Calculated properties

Task: estimate the r2SCAN+rVV10 result for Tl₅PbBi₂ (Pbam).
Answer: magnetization M 0.00 μ_B/atom

Task: estimate the r2SCAN result for huntite-type YGa3(BO3)4 (R32).
Answer: calculated Kane energy at the minimum direct band gap 1.80 eV

Q: What does r2SCAN give for Nb8Tc (I4/mmm)?
A: The ρ is 8.85 g/cm3, the energy above the convex hull of competing phases is 0 meV/atom, the cohesive energy Ec is 6.49 eV/atom and the DOS at EF is 1.15 per eV per atom.

Task: estimate the r2SCAN+rVV10 result for HfZr₂O (Pnna).
Answer: ρ 8.87 g/cm3, energy above the convex hull of competing phases 22 meV/atom, cohesive energy Ec 6.89 eV/atom and DOS at EF 0.42 per eV per atom

Task: estimate the HSE06 result for Cs₂Tb₆N₂Te₇ (C2/m) (remark: 4f levels left out).
Answer: calculated smallest valence-to-conduction band separation at the same k-point 1.50 eV

Q: What does r2SCAN give for the Ti₂CuSi₂ (311) surface (C2/m)?
A: The WF is 4.19 eV.

Experimentally, Ba2ZnS3 (Pnma) has a band gap of 3.18 eV (powder, optical absorption spectrum).
Q: What does evGW0 from r2SCAN give for Ba₂ZnS₃ (Pnma)?
A: The evGW0 direct band gap is 3.68 eV.

Task: estimate the Boltzmann equation in r2SCAN, with Ca's mass set to 207.2 result for CaTi₂O₅ (Pmmn) (temperature: 300, mass of: Ca, mass: 207.2).
Answer: relative coherence contribution to the lattice thermal conductivity at 300 K (BTE, r2SCAN, one element's mass changed) 8.10 %, r2SCAN BTE 4ph share of heat-carrying phonon scattering at T = 300 K with mass substitution on one element 6.6 %, phonon MFP at 50% κL accumulation at 300 K from the r2SCAN BTE with the atomic mass of one element modified 19.2 nm, a-axis lattice thermal conductivity κ_lat at 300 K with mass substitution on one element (r2SCAN, phonon BTE) 6.23 W m-1 K-1, phonon thermal conductivity along the b axis at T = 300 K from r²SCAN Boltzmann transport calculations with the mass of one atomic species modified 3.53 W m-1 K-1 and κph ∥ c (300 K, phonon BTE, DFT-r2SCAN, modified mass for one element) 3.64 W m-1 K-1

Task: estimate the r2SCAN result for PbAl₂O₄ (Ama2).
Answer: aa component of the lattice thermal conductivity tensor at 300 K (BTE with r2SCAN force constants) 2.03 W m-1 K-1, BTE-calculated b-direction phonon thermal conductivity κph at 300 K in r2SCAN 2.92 W m-1 K-1, r2SCAN BTE lattice thermal conductivity along c at 300 K 1.85 W m-1 K-1, mean free path above which phonons carry half of the heat at 300 K (Boltzmann transport, r²SCAN) 2.5 nm, direction-averaged phonon thermal conductivity of the isotopically pure crystal at 300 K from the Boltzmann transport equation with r2SCAN 2.27 W m-1 K-1 and 4-phonon to total scattering rate ratio for heat-carrying modes (phonon BTE, r2SCAN, 300 K) 20.8 %

Q: What does r2SCAN give for the NbVCr (100) surface (Imma)?
A: The specific surface energy is 2.88 J/m2.

Task: estimate the r2SCAN result for the (114) surface of YPt5Al2 (I4/mmm).
Answer: WF 4.65 eV

Task: estimate the HSE06 result for Dy9Al5S21 (R3) (remark: 4f levels left out).
Answer: calculated electronic band gap 3.31 eV

Q: What does AMSET without the carriers' screening of phonons (r2SCAN's bands fitted to HSE06's, with spin-orbit coupling) give for Zn₂Ge₃O₈ (P4₃32)?
A: The fraction of electron scattering due to polar phonons in the pure crystal at 900 K is 98 %, the thermoelectric power factor (PF) anisotropy ratio, best/worst axis, with electron doping optimised for the best axis (AMSET, T = 900 K) is 1.0, the peak n-type thermoelectric power factor S²σ at 900 K along the most favorable axis, from AMSET is 2.9 μW/(cm K²), the n-type electrical conductivity from AMSET at a carrier density of 10¹⁹ cm⁻³ and T = 900 K is 24 S/cm and the μe (n = 10¹⁹ cm⁻³, 900 K, AMSET) is 15 cm²/(V s).

Q: What does r2SCANh, of the electrons alone, at long wavelengths give for Cu2HgSiSeS3 (Pmn21)?
A: The birefringence Δn is 0.147 and the refractive index (RI) is 2.721.

Q: What does ensemble Monte Carlo (on r2SCAN's valleys corrected by HSE06) give for AgZn₂AlSe₄ (I-42m)?
A: The transient electron drift velocity averaged over the initial 50 nm at 100 kV/cm is 3.17 10⁷ cm/s and the electron drift velocity vd at E = 100 kV/cm is 1.11 10⁷ cm/s.

Task: estimate the r2SCAN+rVV10 result for Ge₃Te₄ (R-3m).
Answer: mean free path above which phonons carry half of the heat at 300 K (Boltzmann transport, r²SCAN) 10.7 nm

Q: What does Boltzmann equation in r2SCAN+rVV10 give for MgHg₂CdS₄ (I-42m)?
A: The off-diagonal share of the lattice thermal conductivity at 300 K from r2SCAN Boltzmann transport is 13.57 %, the κL,max/κL,min at 300 K (r2SCAN, BTE) is 1.87, the lattice thermal conductivity along the least conductive direction at 300 K (BTE, r2SCAN) is 0.59 W m-1 K-1, the mean fractional phonon linewidth at T = 300 K from r²SCAN Boltzmann transport calculations is 3.78 % and the average lattice thermal conductivity at 300 K (r2SCAN+rVV10) is 0.933 W m-1 K-1.

Q: What does r2SCAN+DMFT at 600 K with a fixed double counting, paramagnetic, with an assumed rate for phonons give for D03 Fe₃Al?
A: The DMFT resistivity at 600 K is 197 μΩ·cm and the S (DMFT, 600 K) is -27.5 μV/K.

Q: What does r2SCAN give for zavaritskite (BiOF)?
A: The rigidity modulus is 33 GPa and the elastic modulus (E) is 88 GPa.

Task: estimate the HSE06 result for BaSeF (Cmce).
Answer: calculated smallest valence-to-conduction band separation at the same k-point 2.62 eV

Task: estimate the the Bethe-Salpeter equation for an X-ray absorption spectrum (on r2SCAN's bands) result for hafnon (HfSiO₄).
Answer: X-ray absorption cross section at the first maximum of the oxygen K edge from the Bethe–Salpeter equation 1.62 Mb

Q: What does r2SCAN+U give for Ca₂VO₃ (C2/m)?
A: The magnetization M is 0.00 μ_B/atom.

Q: What does r2SCAN give for the Mg₃Ag (30-31) surface (P6₃/mmc)?
A: The WF is 3.87 eV.

Task: estimate the r2SCAN+U result for the Fe₂GeO₅ (010) surface (P-1).
Answer: specific surface energy 0.99 J/m2